Crystal, Symmetry, Functional, Remark, Elastic Debye temperature [K], expt.
HgCaOS, P6_3mc, DFT-PBEsol, -, 226.6, -
CsPbCl2Br, P4/mmm, DFT-PBEsol, -, 147.6, -
anti-Ruddlesden-Popper Sr4Sb2O, I4/mmm, RPBE, -, 254.6, -
ordered Ga0.5Al0.5Sb, Pmn2_1, SevenNet-l3i5 (machine-learned potential), -, 203.2, -
scandium, P6/mmm, MACE-MPA-0 (machine-learned potential), -, 331.7, Sc (P63/mmc): Debye temperature = 359 K
MnS, Cmc21, DFT-PBEsol, -, 240.3, "MnS (Fm-3m): Debye temperature = 299 K (diffraction, divalent-ion scattering factors, X-ray Debye-Waller factors)"
ordered Si0.5Ge0.5, P3m1, DFT-PBEsol, -, 431.5, -
silicon-III, -, DFT-PBEsol, doubtful, 634.3, "Debye temperature = 517 K (polycrystal, calorimetric, low-temperature heat capacity)"
ordered In0.5Ga0.5P0.75Sb0.25, Amm2, DFT-PBEsol, doubtful, 298.3, -
GaIn2Sb3, Imm2, DFT (LDA), -, 219.4, -
ordered Nb0.5Ta0.5C, P4/mmm, DFT-r2SCAN, -, 664.9, -
PdFeMn, Fmm2, MACE-MPA-0 (machine-learned potential), -, 339.9, -